Computed values

Task: estimate the HSE06 result for Be4S3O (Cm).
Answer: theoretical VBM–CBM gap 3.48 eV

Measurements on CdTe (F-43m) find a band gap of 1.5 eV (single crystal, 300 K, photoacoustic absorption edge).
Q: What does GW (G0W0@PBE) give for CdTe (P3m1)?
A: The theoretical VBM–CBM gap is 1.46 eV.

In experiments on unstrained CuSiO3 (dehydrated dioptase, R-3), the band gap is 3.52 eV (powder, 300 K, UV-VIS reflectance).
Q: What does r2SCAN+rVV10 give for orthorhombic CuSiO3 (#51) (+1% biaxial strain in (001), no Poisson relaxation) (remark: not the ground state)?
A: The theoretical VBM–CBM gap is 1.33 eV.

In experiments on unstrained MgCu2SiS4 (Pmn21), the band gap is 3.2 eV (powder, UV/Vis/NIR diffuse reflectance).
Task: estimate the PBEsol result for tetragonal MgCu2SiS4 (#121) (+2.25% biaxial strain in (001), no Poisson relaxation).
Answer: theoretical VBM–CBM gap 1.41 eV

Q: What does HSE06 give for orthorhombic Na2Be2AsP (#74)?
A: The theoretical VBM–CBM gap is 2.06 eV.

When CdS0.8Te0.2 (alloy) is measured, the optical gap is 2.0 eV (film, direct allowed transition, Tauc plot).
Q: What does HSE06 give for Cd5S4Te (R3m)?
A: The theoretical VBM–CBM gap is 0.69 eV.

Q: What does DD-r2SCANH give for tetragonal ScInGa2N4 (#82)?
A: The theoretical VBM–CBM gap is 3.43 eV.

Q: What does HSE06 give for tetragonal Mg2Cd2ZnSe5 (#119)?
A: The theoretical VBM–CBM gap is 2.32 eV.

Task: estimate the HISS result for tetragonal Bi3S3O2 (#139) (-1.5% uniaxial deformation along [100]).
Answer: theoretical VBM–CBM gap 0.91 eV

Q: What does PBEsol give for SiCN2 (Pmn21) (+3% biaxial strain in the (001) plane, other dimensions held)?
A: The theoretical VBM–CBM gap is 1.36 eV.

Task: estimate the r2SCAN result for ZnIn2SiP4 (I-42m).
Answer: theoretical VBM–CBM gap 1.88 eV

Q: What does r2SCAN+D4 give for hexagonal BaLaCu4 (#191) (in the BaLaZn4 lattice)?
A: The theoretical VBM–CBM gap is 0.00 eV.

Q: What does HSE06+D3(BJ) give for V3S2Se3Te (Cm)?
A: The theoretical VBM–CBM gap is 0.36 eV.

Task: estimate the HSEsol result for tetragonal ScHfTi2P2 (#107).
Answer: theoretical VBM–CBM gap 0.00 eV

Task: estimate the optB88-vdW result for orthorhombic Ta2NbAsP2 (#38).
Answer: theoretical VBM–CBM gap 0.00 eV

Q: What does LAK give for trigonal Th2N2Se (#164)?
A: The theoretical VBM–CBM gap is 1.92 eV.

Q: What does vdW-DF3-opt1 give for triclinic Pt2S2SeTe (#1)?
A: The theoretical VBM–CBM gap is 0.00 eV.

Experiment gives Si0.5Ge0.5 (alloy, amorphous) an optical gap of 1.45 eV (film, hydrogenated a-Si,Ge:H, about 50 at.% Ge, glow discharge, Tauc plot).
Q: What does PBEsol give for hexagonal SiGe (#187) ((0001) plane strained biaxially by -0.5%)?
A: The theoretical VBM–CBM gap is 0.22 eV.

Task: estimate the HSE06 result for rhombohedral SrPd3PtAg (#160).
Answer: theoretical VBM–CBM gap 0.00 eV

Q: What does HSE06 give for V2CN (P3m1)?
A: The theoretical VBM–CBM gap is 0.00 eV.

Task: estimate the HSE06 result for monoclinic YAlTe3 (#11).
Answer: theoretical VBM–CBM gap 1.65 eV

Q: What does HISS+SOC give for orthorhombic TaPd2Al (#65)?
A: The theoretical VBM–CBM gap is 0.00 eV.

Task: estimate the HSE06+D3(BJ) result for orthorhombic SmYO2Br2 (#74) ((001) plane strained biaxially by -1%).
Answer: theoretical VBM–CBM gap 3.24 eV

Measurements on In0.8Ga0.2As (alloy, zinc blende, F-43m) find a band gap of 0.56 eV (film, 77 K, photoluminescence).
Task: estimate the HSE06 result for In4GaAs5 (Imm2).
Answer: theoretical VBM–CBM gap 0.50 eV

When unstrained SnS (orthorhombic, Pnma) is measured, the band gap is 1.07 eV (ceramic).
Q: What does HSE06 give for alpha-SnS (#62) ((100) plane strained biaxially by +2%)?
A: The theoretical VBM–CBM gap is 1.68 eV.

Q: What does SOGGA give for orthorhombic Ni4AuCuSn2 (#38)?
A: The theoretical VBM–CBM gap is 0.00 eV.

Task: estimate the HSE06 result for cubic LiTaRuGe (#216).
Answer: theoretical VBM–CBM gap 1.29 eV

Q: What does r2SCAN give for KNaHfF6 (P312)?
A: The theoretical VBM–CBM gap is 8.07 eV.

Q: What does HSE06 give for cubic MoSnO4 (#198) (+3% biaxial strain in (001), no Poisson relaxation)?
A: The theoretical VBM–CBM gap is 4.04 eV.

Q: What does MVS give for rhombohedral Ba2Rh2Al (#166)?
A: The theoretical VBM–CBM gap is 0.00 eV.

Q: What does HSE06 give for antifluorite K2Te (+3% uniaxial deformation along [001])?
A: The theoretical VBM–CBM gap is 2.84 eV.

Q: What does HSE06 give for RbKO (R-3m)?
A: The theoretical VBM–CBM gap is 2.81 eV.